RPBE predicts that the (11-20) face of CuInSSe (No. 160) (8.0 Å film) has an IP of 4.44 eV.
PBE gives a film with its surfaces parallel to the (100) planes of ZrO2 (about 9 Å thick) an IP of 5.12 eV.
HSE06@PBE predicts that a 2D sheet of Ga3Te2Se (No. 8) (2 layers) has an IP of 5.35 eV.
HSEsol gives the (110) face of B3 AlAs (8.0 Å film) an IP of 5.89 eV. Experimentally, AlAs (F-43m) has an ionisation energy of 6 eV.
SCAN gives the (100) face of Ga3AsSb2 (No. 119) (4.2 Å film) an IP of 4.91 eV.
r2SCAN+D3(BJ) predicts that a 2D sheet of Hf2TiS6 (No. 12) (2 layers) has an IP of 6.49 eV.
PBEsol predicts that the (010) surface of FeNiB2 (P21/m) (7.5 Å film) (remark: doubtful) has an IP of 5.36 eV.
PBE gives the (11-20) face of norsethite BaMgC2O6 (No. 166) (5.1 Å film) an IP of 6.36 eV.
r2SCAN+D3(BJ) gives a 2D sheet of ordered InSe0.5S0.5 (No. 156) (4 layers) (remark: doubtful) an IP of 6.10 eV.
rSCAN gives a 2D sheet of WSSe (remark: doubtful) an IP of 6.00 eV.
r2SCAN gives the (001) face of rock-salt SnSe (No. 225) (9.0 Å film) an IP of 4.17 eV. When SnSe (orthorhombic (GeS-type, Pnma)) is measured, the ionisation energy is 4.92 eV ((100) face, XPS secondary cut-off).
PBEsol predicts that the (11-20) face of ordered Ga0.8Al0.2P (No. 160) (3.8 Å film) has an IP of 5.66 eV.